{"formula": "rock-salt CdS", "sg": "Fm-3m", "xc": "PBEsol", "atomic volume [Å³ per atom]": 19.8, "experiment": "CdS (F-43m): volume 24.81 Å³/atom (diffraction)"}
{"formula": "Zn3HgCd3S7", "sg": "R3m", "xc": "HSE06", "atomic volume [Å³ per atom]": 23.1}